Simulation summary

Calculations on YBiV2O8 (space group I-4m2) with rVV10 yield a volume of 14.2 Å^3/atom.

Calculations on ThAsS (space group P4/nmm) with DFT-PBEsol yield a volume of 21.7 Å^3/atom.

With DFT-PBEsol, we obtain for Sr2UCu2S5 (space group C2/m) a volume of 20.7 Å^3/atom.

Calculations on Co2AlGe2 (space group C2/m) with PET-OMat-S (machine-learned potential) yield a volume of 13.7 Å^3/atom.

Calculations on BaPbSn2O6 (space group P4/mmm) with DFT-PBEsol yield a volume of 13.8 Å^3/atom.

Experimentally, AgF2 (Pbca) has a volume of 13.59 Å³/atom (diffraction). Calculations on AgF2 (space group Pbcn) with PET-MAD-S 1.6 (machine-learned potential) yield a volume of 13.5 Å^3/atom.

With SevenNet-0 (machine-learned potential), we obtain for RbSr2TaO5 (space group Immm) a volume of 16.5 Å^3/atom.

Calculations on CdMg5O6 (space group Cm) with MACE-MPA-0+D3(BJ) (machine-learned potential) yield a volume of 12.5 Å^3/atom.

Calculations on SnSc2Te4 (space group F222) with SevenNet-l3i5 (machine-learned potential) yield a volume of 31.8 Å^3/atom.

With MACE-MPA-0 (machine-learned potential), we obtain for Ti6CO2 (space group Pnnm) a volume of 12.4 Å^3/atom.

With DFT-r2SCAN, we obtain for Rh3InGaS2 (space group R-3m) a volume of 16.9 Å^3/atom.

Calculations on Hf2IrSi2 (space group Immm) with DFT-r2SCAN yield a volume of 16.2 Å^3/atom.

When VPt (P4/mmm) is measured, the volume is 14.08 Å³/atom (diffraction). Calculations on L10 VPt with DFT-PBEsol yield a volume of 13.8 Å^3/atom.

Measurements on KTe (P63/mmc) find a volume of 42.70 Å³/atom (diffraction). With DFT-r2SCAN, we obtain for KTe (space group P63/mmc) a volume of 42.1 Å^3/atom.

Calculations on SrCuMnSe3 (space group P21/m) with SevenNet-l3i5 (machine-learned potential) yield a volume of 22.8 Å^3/atom.

With DFT-r2SCAN, we obtain for RbNa2Bi (space group Fm-3m) a volume of 32.1 Å^3/atom.